First-principles data

DFT-PBEsol run on Mg5VRh6 (Cmmm), (010) surface, 19.4 Å film finished: DOS within ~0.2 eV of EF = 0.457 states/eV per atom
DFT-HSE06 run on HgNiF6 (R-3), Cd on the Hg site (Cd_Hg), sublattice concentration 1/4 (remark: doubtful: it includes the strain energy of another functional's geometry) finished: substitution energy E_sub = -2.46 eV
DFT-PBEsol run on thallium arsenic selenide (R3m) finished: atomic volume = 27.8 Å³ per atom; vs expt.: volume 28.50 Å³/atom (diffraction)
rVV10 run on CoMn2O6 (C2/m), 2D slab, 2 ML (remark: not the ground state) finished: DOS within ~0.2 eV of EF = 0.504 states/eV per atom, spin polarisation near the Fermi level = -31.08 %, largest local magnetic moment (spin contribution) = 2.538 μB
CAM-B3LYP run on AlInAsSb (Pmn21) finished: theoretical largest Eg near the Fermi energy = 3.256 eV, theoretical HOMO-LUMO energy gap ΔEHL = 3.256 eV
PBEsol+SOC run on MnCa2Br6 (C2/m), 2D slab, layer count 1 finished: EA = 4.33 eV
DFT-r2SCAN run on Ruddlesden-Popper ZrBa2O4, W on the Zr site (W_Zr), sublattice concentration 1/5 finished: unit cell dimension a = 4.174 Å, cell length c = 13.44 Å, atomic volume change ΔΩ/Ω0 = -1.323 %
mBEEF run on MoWCo4Ni2 (Cmmm) finished: theoretical band gap = 0.00 eV